Computed values

With hybrid DFT (HSE06), we obtain for Nb4VGa3(101) (space group #140) (6.7 Å thin film) a density of states within about 0.2 eV of the Fermi energy of 0.522 states/eV per atom.

Calculations on the (010) surface of Ni3Cu7 (space group C2/m) (3.5 Å film) with DFT (r2SCAN) yield a density of states within about 0.2 eV of the Fermi energy of 0.947 states/eV per atom.

With DFT (r2SCAN), we obtain for GaAl2BN4 (space group #82) a formation energy per atom of -1.12 eV/atom.

Calculations on a neutral V vacancy in VNi6Si (space group P4/mmm) (32-atom cell) with DFT (r2SCAN) yield an average outward relaxation of the first-neighbor shell around the defect of 0.000 angstrom and a largest displacement magnitude among host-lattice atoms of 0.029 angstrom.

Calculations on the (11-20) surface of CsIrS2 (space group P63/mmc) (9.4 Å film) with hybrid DFT (HSE06) yield an ionization potential of 3.32 eV.

As measured, EuAgSeF (P4/nmm) has a band gap of 2.11 eV (powder, diffuse reflectance spectroscopy). With HISS, we obtain for EuAgSeF (space group #129) (remark: doubtful) a calculated bandgap energy of 1.84 eV.

Calculations on RbAuO (space group I4/mmm) with DFT (r2SCAN) yield an average volume per atom of 24.1 Å³/atom.

With optB86b-vdW, we obtain for the Y_La defect (9-fold site) in La2Pt2Ge3 (space group #11) (substitution level 1/8) a density of states within about 0.4 eV of the Fermi energy of 0.430 states/eV per atom.

With DFT-PBEsol, we obtain for LiMgPdSn(110) (space group #216) (9.1 Å thin film) a work function φ of 3.67 eV.

Calculations on the (11-20) surface of TaNbC (space group P3m1) (4.7 Å film) with MS-B86bl (remark: doubtful: it includes the strain energy of another functional's geometry) yield a surface energy γ of 3.24 J/m^2.

With HISS, we obtain for the (110) surface of Ta2CN (space group Cmc21) (4.1 Å film) a work function φ of 2.90 eV.

With PET-OMat-S (machine-learned potential), we obtain for Mg2Zn3SSe4(100) (space group #44) (8.0 Å thin film) a surface energy γ of 0.36 J/m^2.